formula; space group; functional; result; expt.
Bi₂Se₄Sn; Cccm, no. 66; PBEsol; "calculated density 7.096 g/cm³; average distance from each atom to its closest neighbor 2.911 Å; a-axis lattice constant 8.288 Å; b lattice parameter 11.61 Å; c lattice constant 8.291 Å"; -
CGe₂Si; P-6m2, no. 187; PBE; "calculated density 4.772 g/cm³; average distance from each atom to its closest neighbor 2.122 Å; a-axis lattice constant 3.034 Å; c lattice constant 16.18 Å; mean distance d_avg of the 3 nearest atoms from the Si site 1.858 Å"; -
HfLiMg₁₄; Amm2, no. 38; PBEsol; "calculated density 2.473 g/cm³; average distance from each atom to its closest neighbor 3.084 Å; a-axis lattice constant 10.08 Å; b lattice parameter 6.394 Å; c lattice constant 10.95 Å; mean distance d_avg of the 12 nearest atoms from the Hf site 3.124 Å"; -
P-gold(I) bromide; -; r2SCAN+D3(BJ); "calculated density 8.364 g/cm³; a-axis lattice constant 4.196 Å; c lattice constant 12.49 Å"; "a = 4.296, c = 12.146 Å (diffraction); AuBr (phase not stated): density = 7.9 g/cm³"
Ge₂Pd₅; R-3m, no. 166; PBEsol; "calculated density 10.70 g/cm³; average distance from each atom to its closest neighbor 2.505 Å; a-axis lattice constant 4.212 Å; c lattice constant 20.53 Å; avg. 1NN shell distance (Pd site) 2.820 Å"; -
Ge4SSe3; P4/mmm; r²SCAN; "calculated density 5.394 g/cm³; average distance from each atom to its closest neighbor 2.745 Å; a-axis lattice constant 3.937 Å; c lattice constant 11.11 Å; mean distance d_avg of the 6 nearest atoms from the Ge site 2.782 Å"; -
ordered Rb₀.₅Li₀.₅TaO₃; Pmm2, no. 25; PBE; "calculated density 6.916 g/cm³; average distance from each atom to its closest neighbor 2.032 Å; a-axis lattice constant 4.021 Å; b lattice parameter 8.022 Å; c lattice constant 4.096 Å; mean distance d_avg of the 12 nearest atoms from the Rb site 2.891 Å"; -
zinc-blende Sn₀.₅Ge₀.₅; -; r²SCAN; "calculated density 5.525 g/cm³; average distance from each atom to its closest neighbor 2.653 Å; a-axis lattice constant 6.127 Å; shortest distance between tin and a neighbouring atom 2.653 Å"; -